{"formula": "F27 Ti7", "sg": "P1, no. 1", "xc": "r2SCAN+U+rVV10", "remark": "the magnetic order is undecided", "highest magnetic moment on any atom [μ_B]": 0.60}
{"formula": "LiSr2BiSe", "sg": "P63/mmc", "xc": "DFT-r2SCAN", "incompressibility [GPa]": 37}
{"formula": "Mg1 P1 Rb1", "sg": "P4/nmm, no. 129", "xc": "DFT-r2SCAN", "net spin moment [Bohr magnetons per atom]": 0.0}
{"formula": "I-Cu2WS4", "sg": "I-42m", "xc": "r2SCANh", "calculated minimum direct band gap [eV]": 2.69, "calculated band gap in the presence of spin-orbit coupling [eV]": 2.34, "ρ_calc [g cm⁻³]": 4.66, "energy above the convex hull of competing phases [meV atom⁻¹]": 0, "experiment": "band gap = 2.1 eV (powder, diffuse reflectance)"}
{"formula": "Cu3 I2 Se1(011) surface", "sg": "Imm2, no. 44", "xc": "DFT-r2SCAN", "surface energy per unit area [J/m^2]": 0.2}
{"formula": "In1 Li3 Se5 Si1", "sg": "Pna21, no. 33", "xc": "r2SCAN+rVV10", "formation energy from the elements [eV atom⁻¹]": -1.0}
{"formula": "C2 Hf9 N8", "sg": "P-1, no. 2", "xc": "DFT-r2SCAN", "atomic volume [Å3/atom]": 12}
{"formula": "Au3 Ir10 Ni5", "sg": "P-3m1, no. 164", "xc": "DFT-r2SCAN", "formation energy from the elements [eV atom⁻¹]": 0.1}
{"formula": "PdP4F12", "sg": "I-43m", "case": "O on F's site", "xc": "the study of a defect (r2SCAN+rVV10, along one configuration coordinate)", "HR factor of the defect": 12.8, "RT width of the acceptor PL band [eV]": 0.64}
{"formula": "As2 Cd2 S2 Sr3", "sg": "R-3m, no. 166", "case": "neutral vacant S site", "xc": "r2SCAN+rVV10", "change in total cell magnetization due to one vacancy [μ_B]": 0.00}
{"formula": "Al4 Au3 Zr2(110) surface", "sg": "Cmce, no. 64", "xc": "DFT-r2SCAN", "surface energy per unit area [J/m^2]": 1.6}
{"formula": "B1 Fe2 Ga1", "sg": "P-6m2, no. 187", "xc": "DFT-r2SCAN", "shear modulus G [GPa]": 85, "E [GPa]": 215}
{"formula": "Cu2BeSiTe4", "sg": "I-42m", "xc": "DFT-HSE06", "net spin moment [Bohr magnetons per atom]": 0.0}
{"formula": "KVO3·H2O", "sg": "P212121, no. 19", "xc": "DFT-r2SCAN", "formation energy from the elements [eV atom⁻¹]": -2.0}
{"formula": "Fe2 Ge3 Mn3", "sg": "P63/mcm, no. 193", "case": "interstitial H atom", "xc": "DFT-r2SCAN", "interstitial hydrogen binding energy [eV]": -0.23, "lattice volume expansion due to a single hydrogen interstitial [Å^3]": -1.1, "change in total cell magnetisation on addition of one hydrogen atom [μ_B]": -0.87}
{"formula": "Mo12 N21 Sc4", "sg": "P-62m, no. 189", "xc": "DFT-r2SCAN", "net spin moment [Bohr magnetons per atom]": 0.0}
{"formula": "Mg8Zr16N24H", "sg": "P1", "case": "no spin", "xc": "DFT-r2SCAN", "atomic volume [Å3/atom]": 11}
{"formula": "O8 S4 Se3 Te1 Zr8", "sg": "P4mm, no. 99", "xc": "r2SCAN+rVV10", "formation energy from the elements [eV atom⁻¹]": -2.7}
{"formula": "Ga3 Na3 Se8 Si1", "sg": "P4/nbm, no. 125", "xc": "r2SCAN+rVV10", "atomic volume [Å3/atom]": 25}
{"formula": "NaGaTe2", "sg": "C2/c", "xc": "r2SCAN+rVV10", "ρ_calc [g cm⁻³]": 4.64, "energy above the convex hull of competing phases [meV atom⁻¹]": 25, "cohesive energy per atom [eV atom⁻¹]": 2.97}
{"formula": "Al1 Ge3 O9 Sc1(-122) surface", "sg": "P-1, no. 2", "xc": "DFT-r2SCAN", "surface energy per unit area [J/m^2]": 1.4}
{"formula": "Ag4 Cl16 La1 Nd3(103) surface", "sg": "P-4, no. 81", "xc": "r2SCAN+rVV10", "surface energy per unit area [J/m^2]": 0.4}
{"formula": "PbP2N4", "sg": "Pna21", "xc": "r2SCAN+rVV10", "ρ_calc [g cm⁻³]": 5.89, "energy above the convex hull of competing phases [meV atom⁻¹]": -161, "cohesive energy per atom [eV atom⁻¹]": 4.72}
{"formula": "H6 Ir1 K2 Na1", "sg": "Fm-3m, no. 225", "xc": "DFT-r2SCAN", "formation energy from the elements [eV atom⁻¹]": -0.5}